First-principles data

Calculations on Ag1 Fe2 Na1 Se4 [I$\bar{4}$, no. 82] with r2SCAN+rVV10 yield a V/N of 24.7 A^3/atom.
Calculations on Cr1 Ga1 S2 [R$\bar{3}$m, no. 166] with DFT (PBE) yield a net magnetization of 0.76 Bohr magnetons per atom.
Calculations on Cs2 F5 Mn1 [P4/mmm, no. 123] with DFT (r2SCAN) yield a maximum local moment m$_{max}$ of 3.23 μB, a J$_s$ of 0.00 T and a min(E$_{non}$-FM) − E$_{FM}$ of -51 meV per magnetic atom.
With DFT (r2SCAN), we obtain for orthorhombic BiNiO$_3$ a formation enthalpy of -1.14 eV per atom.
With G0W0 with the Bethe-Salpeter equation (from r2SCAN), we obtain for Cl4 O1 Rb2 Se1 [Cmcm, no. 63] a lowest direct exciton energy (G0W0+BSE) of 4.01 eV and a calculated binding energy of the exciton associated with the optical gap of 1.52 eV.
Calculations on a (100)-oriented surface of B6 Y1 [Pm$\bar{3}$m, no. 221] with DFT (r2SCAN) (remark: perhaps lowered by a distortion) yield a surface energy γ of 2.07 J/m².
Calculations on ilmenite AgSbO3 [R-3] with DFT (r2SCAN) yield a V/N of 13.8 A^3/atom. In the lab, AgSbO3 (Fd-3m) shows a volume of 13.44 Å³/atom (298 K, diffraction).
Calculations on Ni1 Pd3 Pt2 Si3 [Amm2, no. 38] with DFT (PBE) yield a formation enthalpy of -0.69 eV per atom.
Calculations on H1 N1 Nb2 [P3m1, no. 156] with DFT (r2SCAN) yield a crystallographic density D$_x$ of 7.71 g/cc, a ΔE vs. competing phases of 130 meV/atom, a cohesive energy of the solid of 5.70 eV per atom and a density of states at the Fermi level of 0.48 per eV per atom.
With r2SCAN+U, we obtain for Ba2 Ni1 O5 Sr2 [R$\bar{3}$m, no. 166] a maximum local moment m$_{max}$ of 1.69 μB, a J$_s$ of 0.14 T and a min(E$_{non}$-FM) − E$_{FM}$ of 0.0 meV per magnetic atom.
With DFT (PBE), we obtain for Co4 Pt1 [Pnma, no. 62] a crystallographic density D$_x$ of 11.92 g/cc, a ΔE vs. competing phases of 39 meV/atom, a cohesive energy of the solid of 5.16 eV per atom and a density of states at the Fermi level of 1.14 per eV per atom.
With DFT (r2SCAN), we obtain for Fe1 Lu1 Si1 [Pnma, no. 62] a crystallographic density D$_x$ of 8.56 g/cc, a ΔE vs. competing phases of 32 meV/atom, a cohesive energy of the solid of 5.10 eV per atom and a density of states at the Fermi level of 0.42 per eV per atom.
With DFT (r2SCAN), we obtain for ThMnCuGe2 [P4/nmm] a maximum local moment m$_{max}$ of 3.61 μB, a J$_s$ of 0.00 T, a spin polarization ratio at the Fermi energy (absolute value) of 0.0 % and a min(E$_{non}$-FM) − E$_{FM}$ of -27 meV per magnetic atom.
Calculations on TlLuWO6 [Pc] with hybrid DFT (HSE06) yield a net magnetization of 0.00 Bohr magnetons per atom.
With r2SCAN+rVV10, we obtain for Ag1 As1 Ca1 [P$\bar{6}$2m, no. 189] a net magnetization of 0.00 Bohr magnetons per atom.
With r2SCAN+rVV10, we obtain for stannite Cu$_2$MnSnSe$_4$ [I$\bar{4}$2m, no. 121] a calculated minimum direct energy gap of 0.16 eV. Experimentally, Cu2MnSnSe4 (kesterite, I-4) has a band gap of 0.88 eV (direct).